Simulation summary

r2SCAN run on Au2LuAgF6 [No. 2] finished: ΔEf = -2.15 eV per atom
r2SCAN+U+rVV10 run on MnCuBr4 [No. 2] finished: site magnetic moment (max.) = 4.50 Bohr magnetons, magnetization = 0.32 T, E(lowest non-FM order) − E(FM) = 17.2 meV per magnetic atom
PBE run on TaB3 [No. 166] finished: ΔEf = -0.49 eV per atom
the Hubbard-I limit (on PBEsol, with multiplets scaled to measurement) run on Yb2CH2 [P-3m1] finished: valence-band-to-4f charge-transfer energy = 2.1 eV, rare-earth valence (Hubbard-I) = 3
LDA run on InKO2 [No. 122], compare: structure finished: LDA-calculated energy gap = 1.70 eV
r2SCAN run on CuNi3O4 [Cmmm] finished: calculated direct gap Eg^dir = 0.58 eV
HSE06 run on BiCdS2Cl [Pnma] finished: calculated direct gap Eg^dir = 2.83 eV
PBE run on TbPd5In4 [R-3m] finished: volumetric mass density = 10.19 g/cc, energy above the convex hull of competing phases = 18 meV/atom, D(EF) = 0.38 per eV per atom
rev-vdW-DF2 run on TaTeSe [No. 186] (remark: the magnetic order is undecided) finished: site magnetic moment (max.) = 0.15 Bohr magnetons, magnetization = 0.05 T, spin polarization ratio at the Fermi energy (absolute value) = 12 %, E(lowest non-FM order) − E(FM) = 3 meV per magnetic atom
r2SCAN run on Sr2PbF6 [P-3m1] finished: net magnetization = 0.00 μB/atom
HSE06 run on ZrCu3Cs2F12 [No. 166] finished: calculated direct gap Eg^dir = 4.73 eV, volumetric mass density = 4.11 g/cc
PBE run on HfCa2GeO6 [No. 14] finished: volumetric mass density = 5.98 g/cc, energy above the convex hull of competing phases = 56 meV/atom, cohesion energy = 6.05 eV per atom
PBE run on Cu2LiGe [No. 225] finished: ΔEf = -0.18 eV per atom
r2SCAN+rVV10 run on Cu2Sr3O4I2 [No. 139] finished: volumetric mass density = 5.57 g/cc, energy above the convex hull of competing phases = 1 meV/atom, cohesion energy = 4.58 eV per atom
a study of an altermagnet's splitting in HSE06 (with r2SCAN's k-mesh correction) run on VRuMgO6 [No. 113] (remark: from a coarse k-mesh) finished: average altermagnetic spin splitting (HSE06) = 0.064 eV
r2SCAN run on lithium aluminum oxide [No. 92] finished: r2SCAN electronic dielectric constant = 2.61
r2SCAN run on NiFeLiGe [No. 216] finished: ΔEf = -0.14 eV per atom
r2SCAN+rVV10 run on tavorite lithium iron hydroxyphosphate finished: ΔEf = -2.10 eV per atom
r2SCAN run on K2FeF4 [I4/mmm] finished: ΔEf = -2.77 eV per atom
r2SCAN+U+rVV10 run on K3MnInCl6 [R-3m] finished: ΔEf = -1.78 eV per atom
a learned potential, on a structure that the potential relaxed and DFT didn't run on CoNaSbO4 [No. 11] finished: volume of the MLFF-optimized structure without DFT optimization = 12.41 Å3/atom, MLIP formation energy (MLIP-relaxed structure, no DFT relaxation) = -1.585 eV per atom, ΔE_MLIP vs. competing phases (MLIP-relaxed, not DFT-relaxed) = 127 meV/atom
r2SCAN run on FeMgS2 [No. 166] finished: V/N = 16.8 Å3/atom
r2SCAN run on V2OsO6 [No. 113] finished: ΔEf = -2.11 eV per atom
r2SCAN+U run on Ni2CdO3 [No. 164] finished: calculated direct gap Eg^dir = 1.41 eV